Mg$_{2}$Cd$_{5}$S$_{7}$ (R3m) was studied in HSE, where its formation energy equals -1.01 eV per atom. Within r2SCAN+rVV10, SnPbGe$_{2}$Te$_{6}$ (P312) ((0001) in-plane biaxial strain of -1%) is found to have a lowest optical phonon at the zone centre (negative if imaginary) of 26.68 cm⁻¹. Rb$_{2}$SBr$_{4}$ (I4/mmm) was studied in PET-OMat-S (machine-learned potential), where its lowest optical phonon at the zone centre (negative if imaginary) equals 27.25 cm⁻¹. Within GW (G0W0 from PBEsol), ordered In$_{0.5}$Ga$_{0.5}$N (P3m1) (-3% axial strain along [0001] at fixed cross-section) is found to have a theoretical smallest direct gap of 1.342 eV. Measurements on In0.5Ga0.5N (alloy, wurtzite, P63mc) find a band gap of 1.75 eV (film, 295 K, optical absorption). Ti$_{2}$Bi (I4/mmm) was studied in HSE, where its volume equals 20.0 Å³ per atom. Within SG4, TaTiC$_{2}$ (Pmmn) is found to have a volume of 10.4 Å³ per atom. SrCu (R$\bar{3}$m) (-3% [0001] uniaxial strain) was studied in HSE, where its volume equals 31.6 Å³ per atom. Within r²SCAN, TaO (P4/nmm) (+1.2% uniaxial strain along [001]) is found to have a lattice constant a of 2.842 Å, a lattice constant c of 5.703 Å, a density of 14.20 g/cm³, a mean distance to the nearest neighbour of 2.182 Å, a shortest distance from Ta to its first shell of neighbours of 2.182 Å and a longest distance from Ta to its first shell of neighbours of 2.454 Å.